Calculated properties

Calculations on Hf3CN2 in P-3m1 with PET-OMAD-S (machine-learned potential) yield an elastic constant C44 of 193.8 GPa.
Calculations on a (11-20) slab of CuPt-ordered In$_2$PAs (4.2 Å film) with r²SCAN yield an ionization potential of 5.47 eV.
Calculations on substitutional Zn on the Ag site (next to 3 Br and 3 Cl) in trigonal Ag$_3$ClBr$_2$ in P-3m1, No. 164 (1 in 12) with GGA-PBE yield a substitution energy of 0.30 eV.
Calculations on a (001) slab of scheelite-type AgReO$_4$ (8.5 Å film) with GGA-PBEsol yield an electron affinity of 5.36 eV.
Calculations on a free-standing 2D crystal of rhombohedral GeBi$_2$Te$_4$ in R3m, No. 160 (2 layers) with LDA+SOC yield a calculated band gap of 0.00 eV. Experimentally, bulk GeBi2Te4 (alloy, R-3m) has a band gap of 0.18 eV (10 K, photon-energy-dependent ARPES).
Calculations on a (010) slab of monoclinic GeC$_5$Si$_2$ in Cm, No. 8 (7.5 Å film) with r²SCAN yield a surface energy of 2.62 J/m2.
Calculations on trigonal TaNbN in P3m1, No. 156 with GGA-PBEsol yield a density of states within about 0.2 eV of the Fermi level of 0.380 states/eV per atom, a mean Fermi velocity of 6.367 10⁵ m/s, a shear modulus (Hill average) of 131.4 GPa, a Young's modulus (Hill average) of 339.2 GPa, an elastic constant C11 of 462.1 GPa and an elastic constant C12 of 127.8 GPa.
Calculations on trigonal Mg$_2$ZnSi$_3$N$_6$ in P31m, No. 157 with GGA-PBE yield a density of 3.565 g/cm³, a mean distance to the nearest neighbour of 1.791 Å, a lattice constant a of 5.349 Å, a lattice constant c of 5.306 Å, a mean distance from Zn to its 4 nearest neighbours of 2.004 Å and a mean distance from Mg to its 4 nearest neighbours of 2.017 Å.
Calculations on monoclinic BiAlO$_3$ in C2/m, No. 12 with PET-MAD-S 1.6+D3(BJ) (machine-learned potential) yield a volume of 12.5 Å³/atom.
Calculations on a (110) slab of tetragonal WNi in P4/mmm, No. 123 (3.7 Å film) with r²SCAN yield a density of states within about 0.2 eV of the Fermi level of 1.238 states/eV per atom.
Calculations on a (010) slab of monoclinic HfTi$_2$NbN$_4$ in C2/m, No. 12 (6.1 Å film) with PET-OMat-S (machine-learned potential) yield a surface energy of 2.39 J/m2.
With r²SCAN, we obtain for a (010) slab of orthorhombic Ta$_3$CN$_2$ in Amm2, No. 38 (9.0 Å film) a surface energy of 3.63 J/m2.
With DFT-LDA, we obtain for a (001)-oriented surface of natroxalate (NaCO2) (film thickness 20.8 Å) (remark: doubtful: it includes the strain energy of another functional's geometry) a surface energy of 1.94 J/m2.
With DFT-LDA, we obtain for substitutional Sb on the Te site (next to 3 Ge and 3 Sn) in trigonal Sn$_2$GeSeTe$_2$ in P3m1, No. 156 (1 in 8) (remark: doubtful: it includes the strain energy of another functional's geometry) a substitution energy of 0.64 eV.
Calculations on PbZrO3 in P4mm with PBE+U yield a volume of 15.0 Å³/atom. In the lab, PbZrO3 (Pbam) shows a volume of 14.25 Å³/atom (300 K, diffraction).
Calculations on triclinic TeSe$_5$ in P1, No. 1 with GGA-PBE yield a lattice constant a of 4.516 Å, a lattice constant b of 6.830 Å and a lattice constant c of 6.846 Å.
Calculations on a neutral Zn-on-Cd antisite in MgCdZn2S4 in P3m1 (32-atom cell, from the pure elements) with DFT-LDA (remark: doubtful: it includes the strain energy of another functional's geometry) yield a formation energy of -0.07 eV.
With r2SCAN+rVV10, we obtain for SnSiO4 in Immm an electron effective mass of 0.31 m_e.
Calculations on substitutional Hf on the Ti site in tetragonal Ti$_2$AuCuSi$_4$ in P-4m2, No. 115 (1 in 8) with GGA-PBEsol yield a density of states within about 0.4 eV of the Fermi level of 0.435 states/eV per atom.
With PW91, we obtain for a neutral Be monovacancy (site 2 of 2) in tetragonal Be$_3$ZnO$_4$ in I-42m, No. 121 (under +0.5% of biaxial strain in the (001) plane, 40-atom cell) a net spin moment of the cell of 2 μB and a largest spin moment on one atom of 0.178 μB.
Calculations on La2TaNbO8 in P2 with GGA-PBEsol yield a hole mass (harmonic mean over directions) of 1.870 m_e and a highest zone-centre vibration of the computed cell of 778.6 cm⁻¹.
With GGA-PBEsol, we obtain for neutral antisite Ga on the In sublattice (site 2 of 2) in trigonal In$_2$GaSb$_3$ in P3m1, No. 156 (under +2% of biaxial strain in the (0001) plane ({111} on the underlying cubic axes), 24-atom cell) (remark: doubtful) a density of states within about 0.4 eV of the Fermi level of 0.069 states/eV per atom.
Calculations on substitutional Zn on the Ni site in cubic NiSi$_2$ in Fm-3m, No. 225 (6.25% Zn) with GGA-PBE (remark: doubtful) yield a density of states within about 0.4 eV of the Fermi level of 0.350 states/eV per atom.
With GGA-PBEsol, we obtain for monoclinic Sn$_2$Si$_3$Ge$_5$ in C2, No. 5 a volume of 23.8 Å³/atom.
With GGA-PBEsol, we obtain for tetragonal AuReO$_4$ in I4$_1$/a, No. 88 (remark: doubtful) a hole mass (harmonic mean over directions) of 1.515 m_e.
Calculations on substitutional Fe on the Ru site in FeSi-type RuSi (6.25% Fe) with GGA-PBE yield a lattice constant a of 4.721 Å, a mean distance from the doped site to its 13 nearest neighbours of 2.668 Å and a change in volume per atom of -0.980 %.
With PET-MAD-S 1.6 (machine-learned potential), we obtain for a (0001) slab of beta-Sn$_3$N$_4$ in P6$_3$/m, No. 176 (5.2 Å film) a surface energy of 1.73 J/m2.
Calculations on a sheet of Sb2SeTe2 in R3m (1 layer) with r2SCAN+D4 (remark: doubtful) yield an electron affinity of 4.09 eV.
With r²SCAN, we obtain for neutral antisite Ta on the Si sublattice (site 4 of 4) in trigonal TaSi$_2$C$_3$ in P3m1, No. 156 (48-atom cell, from the pure elements) a formation energy of 0.54 eV.
With GGA-PBEsol, we obtain for the (010) surface of ZrTi2N3 in Immm (4.4 Å film) a density of states within about 0.2 eV of the Fermi level of 0.454 states/eV per atom.
Calculations on substitutional Ga on the Al site in tetragonal NiAl$_2$ in I4/mmm, No. 139 (1 in 18) with rev-vdW-DF2 yield a density of states within about 0.4 eV of the Fermi level of 0.277 states/eV per atom.
Calculations on a (001)-cut slab of AuGa (about 10 Å thick) with GGA-PBE yield a work function of 4.25 eV.